First-principles data

Al₁₄C₂₁PTi₃₅ in R3, no. 146, no spin
functional: DFT (r2SCAN)
atomic volume: 13.2 Å3/atom

pyrochlore Cd₂Ir₂O₇
functional: DFT (r2SCAN)
atomic volume: 11.8 Å3/atom

Hf₂O₇Sr₃ in Ccce, no. 68
functional: DFT (r2SCAN)
atomic volume: 14.6 Å3/atom

α-germanium selenide in Pnma, no. 62
functional: rev-vdW-DF2
atomic volume: 23.5 Å3/atom
experiment: volume = 22.91 Å³/atom (diffraction)

In₂O₇Ti₂ in Fd-3m, no. 227
functional: DFT (r2SCAN)
atomic volume: 11.2 Å3/atom

BiPd₂Tb₅ in I4/mcm, no. 140
functional: DFT (r2SCAN)
atomic volume: 26.2 Å3/atom

Lu4MnS7 in C2/m
functional: DFT (r2SCAN)
atomic volume: 21.1 Å3/atom

AlCdSbSe in R3m, no. 160
functional: DFT (r2SCAN)
atomic volume: 29.0 Å3/atom

RhScSi₂ in Pnma, no. 62
functional: r2SCAN+rVV10
atomic volume: 15.0 Å3/atom
experiment: volume = 15.06 Å³/atom (diffraction)

FeSi-type chromium monosilicide, no spin
functional: DFT (r2SCAN)
atomic volume: 11.8 Å3/atom
experiment: CrSi (P213): volume = 12.33 Å³/atom (diffraction)

Na2CdSnS4 in I-4
functional: r2SCAN+rVV10
atomic volume: 25.9 Å3/atom

MgCd2Te3 in Cc
functional: r2SCAN+rVV10
atomic volume: 34.2 Å3/atom

marokite (CaMn₂O₄)
functional: DFT (r2SCAN)
atomic volume: 10.8 Å3/atom
experiment: volume = 10.89 Å³/atom (293 K, diffraction)

BaBiPb₃ in R3m, no. 160
functional: DFT (r2SCAN)
atomic volume: 38.7 Å3/atom

Ho4O4S3 in Amm2
functional: r2SCAN+rVV10
atomic volume: 16.4 Å3/atom

LiGaSi2O6 in C2/c
functional: hybrid DFT (HSE06)
atomic volume: 10.2 Å3/atom
experiment: volume = 10.21 Å³/atom (diffraction)

Ba₁₅Cu₃₂O₃₂Pb in I-4m2, no. 119
functional: hybrid DFT (HSE06)
atomic volume: 16.6 Å3/atom

Zn11SnW12O48 in C2
functional: r2SCANh
atomic volume: 11.1 Å3/atom

titanyl sulfate in Pnma, no. 62
functional: hybrid DFT (HSE06)
atomic volume: 13.7 Å3/atom
experiment: volume = 12.95 Å³/atom (298 K, diffraction)

Cr₂LiO₈Sc in C2/m, no. 12
functional: r2SCAN+U
atomic volume: 12.6 Å3/atom

Sn₃Ti₅ in P6₃/mcm, no. 193
functional: r2SCAN+rVV10
atomic volume: 18.8 Å3/atom
experiment: volume = 19.13 Å³/atom (diffraction)

Hg₆TeTl₂ in Fmmm, no. 69
functional: DFT (r2SCAN)
atomic volume: 29.7 Å3/atom

AsCaLiO₄ in Cmcm, no. 63
functional: DFT (r2SCAN)
atomic volume: 12.6 Å3/atom

Lu2O3 in Ia-3, no spin
functional: DFT (r2SCAN)
atomic volume: 13.9 Å3/atom
experiment: Lu2O3 (Ia-3): volume = 14.04 Å³/atom (diffraction)